{"formula": "tetragonal bismuthyl iodide", "sg": "P4/nmm", "xc": "SCAN", "formation energy [eV per atom]": -0.90}
{"formula": "Heusler LiPd2Ge", "sg": "Fm-3m", "xc": "r2SCAN0", "formation energy [eV per atom]": -0.70}
{"formula": "CsSbS2", "sg": "P21/c", "xc": "LAK", "formation energy [eV per atom]": -0.90}
{"formula": "Heusler Ni2NbAl", "xc": "rev-vdW-DF2", "formation energy [eV per atom]": -0.45}
{"formula": "Mn3Ta2O8", "sg": "I41/a", "xc": "PBEsol", "formation energy [eV per atom]": -2.15}
{"formula": "orthorhombic tritantalum pentanitride", "xc": "r2SCAN+D4", "formation energy [eV per atom]": -1.33, "experimental value": "formation enthalpy -849.8 kJ/mol (powder, high-temperature oxide melt drop solution calorimetry)"}
{"formula": "NaBrO3 (sodium bromate)", "sg": "P213", "xc": "vdW-DF2", "formation energy [eV per atom]": -0.66, "experimental value": "formation enthalpy -334.1 kJ/mol (298.15 K, National Bureau of Standards evaluation of thermochemical measurements)"}
{"formula": "TlTaS3", "sg": "Pnma", "xc": "BLYP", "formation energy [eV per atom]": -0.88}
{"formula": "ε-Cu3Sn", "sg": "Cmcm", "xc": "rev-vdW-DF2", "formation energy [eV per atom]": 0.00, "experimental value": "Cu3Sn (phase not stated): formation enthalpy -8 kcal/mol (298 K)"}
{"formula": "CsSc(SeO3)2", "sg": "Pnma", "xc": "revTPSS", "formation energy [eV per atom]": -1.75}
{"formula": "demicheleite-(Br) (bismuth sulfide bromide)", "sg": "Pnma", "xc": "PBE", "remark": "it relaxed far from the starting structure", "formation energy [eV per atom]": -0.55, "experimental value": "formation enthalpy -168 kJ/mol (give or take 0.02, at 298 K, from decomposition pressures)"}
{"formula": "rock-salt YSb", "sg": "Fm-3m", "xc": "optB86b-vdW", "formation energy [eV per atom]": -1.23, "experimental value": "formation enthalpy -53 kcal/mol (NaCl type)"}
{"formula": "LaB6 (lanthanum hexaboride)", "sg": "Pm-3m", "xc": "MS2", "formation energy [eV per atom]": -0.56, "experimental value": "formation enthalpy -400 kJ/mol (cubic hexaboride)"}
{"formula": "NdPO4", "sg": "P21/c", "xc": "LAK", "formation energy [eV per atom]": -3.29, "experimental value": "formation enthalpy -1965 kJ/mol (monazite, powder, 298.15 K, high temperature drop solution calorimetry)"}
{"formula": "LiGaO2 (lithium gallium oxide)", "sg": "Pna21", "xc": "vdW-DF3-opt2", "formation energy [eV per atom]": -2.16}
{"formula": "L21 Ru2VGe", "xc": "vdW-DF3-opt2", "formation energy [eV per atom]": -0.33}